DFT results

* monoclinic Br2 H2 O1 S1 Zr2 (Pm, no. 6), under +2.4% shear between [100] and [010]: HSE06+D3 calculated minimum vertical band gap 3.577 eV, total energy per atom referenced to zero strain 2.229 meV atom⁻¹, shear component of the stress tensor 1.717 GPa
* Ta2Sn2S7Se (P3m1): HSE06 (remark: doubtful: it includes the strain energy of another functional's geometry) ΔEf -0.7 eV per atom
* orthorhombic Cu3 Pt1 Ti4 (Pmm2, no. 25): GGA-PBEsol density of states within about 0.2 eV of the Fermi energy 0.598 states/eV per atom
* hexagonal Al5 C3 N1 (P63mc, no. 186): LDA V/N 11 Å³/atom; vs experiment: volume = 11.22 Å³/atom (diffraction)
* orthorhombic C1 S2 (Cmce, no. 64): M11 calculated minimum vertical band gap 8.640 eV
* tetragonal Ni2 Pd1 Pt2 Ru1 (P4/mmm, no. 123): GGA-PBEsol unit-cell edge length a 2.691 Å, unit-cell parameter c 10.92 Å, density 15.02 g/cm^3, mean nearest-neighbour (NN) spacing 2.615 Å, d_min(Ru–first shell) 2.691 Å, maximum first-shell Ru–neighbour separation r_max 2.695 Å
* trigonal Cu1 S1 (P3m1, no. 156): WC density of states within about 0.4 eV of the Fermi energy 0.777 states/eV per atom
* In5N3PAs (R3m): r²SCAN V/N 20 Å³/atom
* Si6C5Sn (P3m1): r2SCAN+rVV10 ΔEf 0.5 eV per atom
* tetragonal Mg1 Ni5 Sn1 (P4/mmm, no. 123): r²SCAN V/N 13 Å³/atom
* AlF3 (Pm-3m): LDA+SOC calculated minimum vertical band gap 8.181 eV; vs experiment: AlF3 (R-3c): band gap = 11.0 eV (approximate value)
* YB6 (Pm-3m), +3% uniaxial strain along [111]: r²SCAN V/N 10 Å³/atom